Calculated properties

tetragonal ordered Zn0.5Cd0.5Te [P-4m2] (at a pressure of 4.5 GPa) was studied in PBE+D2, where its cell volume per atom equals 28.6 A^3/atom.
trigonal SnGe2SiO8 [P3] was studied in rigid-ion Morse (force field), where its cell volume per atom equals 20.5 A^3/atom.
hexagonal ordered W0.5Mo0.5Te2 [P-6m2] was studied in rev-vdW-DF2, where its cell volume per atom equals 25.4 A^3/atom.
GeSi5N8 [I-4] (-3% biaxial strain in the (001) plane) was studied in DFT (PBE), where its cell volume per atom equals 9.8 A^3/atom.
trigonal AlGa5N6 [P31m] was studied in GFN1-xTB (tight binding), where its cell volume per atom equals 12.8 A^3/atom.
Within DFT (PBEsol), GaAlN2 [Pm] (-2.4% biaxial strain in the (010) plane) is found to have a cell volume per atom of 10.6 A^3/atom.
Within DFT (PBEsol), orthorhombic Mo2WSi6 [C222] ([100] axis strained uniaxially by +2%) is found to have a cell volume per atom of 13.4 A^3/atom.
Within DFT (LDA), PdCu3As2 [P-4m2] is found to have a cell volume per atom of 14.0 A^3/atom.
Within PET-MAD-S 1.6 (machine-learned potential), Zr5CN4 [R-3m] (at 6 GPa) is found to have a cell volume per atom of 12.0 A^3/atom.
Within DFT (LDA), MgZnTe2 [Cm] is found to have a cell volume per atom of 30.1 A^3/atom.
Within r2SCAN+SOC, ZrN [P63/mmc] is found to have a cell volume per atom of 12.1 A^3/atom. Experimentally, ZrN (Fm-3m) has a volume of 11.99 Å³/atom (diffraction).
Within DFT (r2SCAN), monoclinic In6Se7 [P21/m] ([100] axis strained uniaxially by +2%) is found to have a cell volume per atom of 26.6 A^3/atom. When unstrained In6Se7 (P21) is measured, the volume is 25.55 Å³/atom (diffraction).
orthorhombic VMo2WS8 [Pmm2] (under biaxial strain of -1.5% in the (100) plane) was studied in GFN1-xTB (tight binding), where its cell volume per atom equals 16.4 A^3/atom.
monoclinic Ti2CaBaO6 [Pm] was studied in DFT (LDA), where its cell volume per atom equals 11.8 A^3/atom.
Within LAK, rutile GeO2 (under biaxial strain of -2% in the (001) plane) is found to have a cell volume per atom of 9.3 A^3/atom. In the lab, unstrained GeO2 (P42/mnm) shows a volume of 9.26 Å³/atom (diffraction).
tetragonal Hf2CN [P4/mmm] (under biaxial strain of -2.4% in the (001) plane) was studied in DFT (PBEsol), where its cell volume per atom equals 11.3 A^3/atom.